Calculated properties

compound  space group  case  functional  remark  result  lab value
hafnium chromium carbide HfCrC2  P4/mmm  -  WC  not the ground state  density of states N(E) averaged over approximately EF ± 0.2 eV 0.540 states/eV per atom; Fermi velocity averaged over the Fermi surface 3.057 10⁵ m/s; spin polarization P close to the Fermi level 60.48 %; largest atomic spin magnetic moment 1.720 Bohr magnetons  -
ordered Hf0.75Zr0.25Se2  -  nanosheet, in-plane εxx = εyy = +2.25%  RPBE+SOC  -  calculated Eg 0.67 eV  -
silver tin antimonide Ag6SnSb  Pmm2  biaxially strained by +3% in the (001) plane  SevenNet-l3i5 (machine-learned potential)  -  cell volume per atom 20.1 Å³ per atom  -
Ti-Al compound TiAl  P-6m2  4 GPa  SevenNet-0 (machine-learned potential)  -  lowest ω_opt(Γ) (< 0 if imaginary) 138.8 1/cm  -
potassium tantalum niobium oxide K3TaNb2O9  Cm  -  r2SCAN meta-GGA  -  electron effective mass m* 0.49 m_e  -
ordered In0.25Ga0.75P  P3m1  -  r2SCAN meta-GGA  -  calculated lowest direct bandgap 1.030 eV  -
Ti4Si3Ge  P2/m  at 10 GPa  DFT (PBEsol)  -  cell volume per atom 13.6 Å³ per atom  -
Ti2TaPd3Si3  Amm2  +4.5% shear strain between [010] and [100]  MACE-MPA-0 (machine-learned potential)  -  energy difference ΔE with respect to the unstrained lattice 11.01 meV per atom; τ 5.250 GPa  -
PbGe4  I-4m2  -  DFT (PBEsol)  -  ρ 6.315 g/cm3; average nearest-neighbour interatomic distance 2.536 angstrom; unit-cell edge length a 4.179 angstrom; lattice constant c 29.98 angstrom; mean bond length between the Ge site and its 4 nearest neighbours 2.547 angstrom  -
ordered Sn1.5Ge0.5C  I-4m2  -  DFT-LDA  -  formation energy from the elements 0.60 eV/atom  -
ordered Hf1.5Ti0.5AlC  P3m1  under biaxial strain of +1.5% in the (10-10) plane, other dimensions fixed  r2SCAN meta-GGA  -  calculated Eg 0.00 eV  -
Li2TaNbO6  C2/m  -  RPBE  doubtful: it includes the strain energy of another functional's geometry  ΔE vs. C2 order -0.977 meV per atom  -
cubic RuSe2  -  -  GW (G0W0@PBE)  doubtful: the gap is so narrow that the bands may be crossed or inverted  calculated lowest direct bandgap 0.299 eV  -
monoclinic ZrO2  -  biaxially strained by +3% in the (001) plane  DFT (PBE)  -  cell volume per atom 12.5 Å³ per atom  unstrained ZrO2 (P21/c): volume = 11.73 Å³/atom (298 K, diffraction)
ZrVSe2Te2  -  nanosheet, in-plane εxx = εyy = +1.6%  DFT (PBEsol)  -  magnetization M 0.23 μB/atom  -
WNbS2Se2  P3m1  biaxially strained by +3% in the (0001) plane  PBE+D3(BJ)  -  lattice strain perpendicular to the (0001) planes -0.867 %  -
scandium barium niobium oxide ScBa2NbO6  P4/mmm  biaxially strained by +0.8% in the (001) plane  TPSS  -  calculated Eg 0.64 eV  -
GaAlNAs  Pmm2  -  DFT (PBEsol)  -  Fermi velocity averaged over the Fermi surface 4.498 10⁵ m/s  -
GaAlBN3  Cm  8 GPa  r2SCAN+D3(BJ)  -  electron effective mass m* 0.60 m_e  -
vanadium molybdenum germanide VMoGe4  Pmc21  -  LDA+SOC  -  density of states N(E) averaged over approximately EF ± 0.4 eV 0.456 states/eV per atom  -
ordered Hg0.5Zn0.5S0.5Te0.5  R3m  4 GPa  PET-MAD-S 1.6 (machine-learned potential)  -  cell volume per atom 25.4 Å³ per atom  -
lautite (CuAsS)  -  biaxially strained by +1% in the (010) plane  r2SCAN meta-GGA  -  maximum first-shell S–neighbour separation r_max 2.300 angstrom; lattice strain perpendicular to the (010) planes -0.782 %  -
NaCl-type ScBi  -  +1% uniaxial deformation along [111]  DFT (PBE)  without LO-TO splitting  highest phonon wavenumber at q = 0 (without LO–TO splitting) 181 1/cm  -
ordered BaZr0.5Ti0.5O3  Fm-3m  biaxially strained by -2% in the (001) plane  DFT (PBEsol)  -  lowest ω_opt(Γ) (< 0 if imaginary) -44.27 1/cm  -